Calculated properties

La2Rh3Ge [P63/mmc], neutral Ge vacancy, 36-atom cell | DFT-PBEsol | density of states within about 0.4 eV of the Fermi level 0.631 states/eV per atom
Zr2AlN [P63/mmc] | HSEsol | density of states within about 0.4 eV of the Fermi level 0.294 states/eV per atom
HfRu2Si2 [I4/mmm], (100) surface, 4.0 Å film | PET-OMAD-S (machine-learned potential) | surface energy 2.34 J/m²
triclinic YCuMoWO₈ [#1] | DFT-PBEsol | median energy of the optical transitions 5.077 eV | energy of mixing from YCuW2O8 and YCuMo2O8 in the P-1 structure -2.425 meV/atom
rhombohedral SnGe [#166], Si_Sn (next to 4 Ge), 1 in 16 | MS1 | density of states within about 0.4 eV of the Fermi level 0.116 states/eV per atom
PdIn6 [P4/mmm] | MS-B86bl | density of states within about 0.4 eV of the Fermi level 0.446 states/eV per atom
tetragonal SrPdAgSi₂(1 0 0) surface [#119], 8.7 Å film | DFT (LDA) | work function 4.02 eV
monoclinic MgSnGe₂O₆(0 0 1) surface [#15], 8.0 Å film | DFT-HSE06 | calculated band gap 3.67 eV
La2Sb [P4/nmm], (101) surface, 8.2 Å film | HSE03 | calculated band gap 0.00 eV; vs experiment: bulk La2Sb (I4/mmm): band gap = 0 eV (a metal, no gap)
tetragonal BeZnTe₂ [#115] | CAM-B3LYP | calculated widest gap near the Fermi level 5.105 eV | calculated gap between filled and empty levels 5.105 eV
Nb2CrFe3 [R-3m], neutral Cr vacancy, 24-atom cell | DFT-PBEsol | density of states within about 0.4 eV of the Fermi level 1.301 states/eV per atom | spin polarisation near the Fermi level -9.02 % | largest spin moment on one atom 1.020 μB
orthorhombic Y₂PdAuAl₄ [#38], neutral Y_Pd, 32-atom cell | MS-PBEl | density of states within about 0.4 eV of the Fermi level 0.373 states/eV per atom
IrAl3 [Cmcm] | vdW-DF2 | calculated band gap 0.00 eV
FePt₂, thin (101̄0)-oriented layer, about 15 Å thick, with Mn for the outermost Fe | DFT-r2SCAN | magnetic moment 1.42 μB per atom
NiAl₂, thin (100)-oriented layer, about 8 Å thick ({100} on the underlying tetragonal axes) | DFT-HSE06 | calculated band gap 0.00 eV
cubic Ti₄Co₇Ge₆ [#229] | HSE12 | density of states within about 0.4 eV of the Fermi level 0.594 states/eV per atom
monoclinic In₈PAs₆Sb [#8], neutral Vac_In (site 3 of 8), 32-atom cell, from the pure elements | DFT-HSE06 (remark: doubtful: it includes the strain energy of another functional's geometry) | formation energy 4.31 eV
hexagonal tungsten tetraboride (WB₄) [#194], neutral Hᵢ, 40-atom cell, W-rich | DFT-HSE06 (remark: doubtful: it includes the strain energy of another functional's geometry) | formation energy 0.71 eV
tetragonal MoIr₂(1 0 1) surface [#141], 7.6 Å film | DFT-HSE06 | density of states within about 0.2 eV of the Fermi level 0.667 states/eV per atom
Ba2TaS2Se2 [I4/mmm], (100) surface, 4.8 Å film | DFT-r2SCAN | density of states within about 0.2 eV of the Fermi level 0.651 states/eV per atom
cubic Ru₂GeSi(1 1 0) surface [#225], 8.4 Å film | DFT-PBEsol | surface energy 1.71 J/m²
trigonal RaAs₂O₆ [#162] | DFT-HSE06 | formation energy -1.77 eV per atom
orthorhombic K₂Ag₂TiSe₄ [#21], Ba_K, 1 in 8 | optPBE-vdW | net spin moment of the cell 0.998 μB | largest spin moment on one atom 0.284 μB
Y2Ni2Sn [P4/mbm], (100) surface, 3.6 Å film | DFT-r2SCAN | surface energy 1.40 J/m²
tetragonal Ca₂Ir₄Ga₃Sn [#115] | DFT-PBEsol | density of states within about 0.4 eV of the Fermi level 0.427 states/eV per atom
PbTiO3 [P21/m], Sb substituting for Pb, 1 in 6 | DFT-PBEsol (remark: doubtful: the moment doesn't fit the electron count, so bands are partly filled on this k-mesh) | calculated widest gap near the Fermi level 2.749 eV | calculated gap between filled and empty levels 0.000 eV
La2InGaO6 [P21/c] | DFT-r2SCAN (remark: doubtful) | hole mass (harmonic mean over directions) 2.939 m_e
BaNi2Si [R-3m] | DFT-HSE06 (remark: doubtful: it includes the strain energy of another functional's geometry) | formation energy -0.43 eV per atom
orthorhombic MgVO₃(1 1 0) surface [#63], 18.6 Å film | DFT-PBEsol | electron affinity 3.45 eV
MoWCrPdN [Pmmm] | DFT (LDA) | density of states within about 0.4 eV of the Fermi level 0.977 states/eV per atom
monoclinic Sr₅CaSeTe₅ [#8] | PET-MAD-S 1.6+D3(BJ) (machine-learned potential) | transverse speed of sound in a polycrystal 2.249 km/s | elastic Debye temperature 227.5 K
Zr2NiP2 [P63/mmc], (10-10) surface, 6.5 Å film | DFT-r2SCAN (remark: doubtful) | density of states within about 0.2 eV of the Fermi level 0.429 states/eV per atom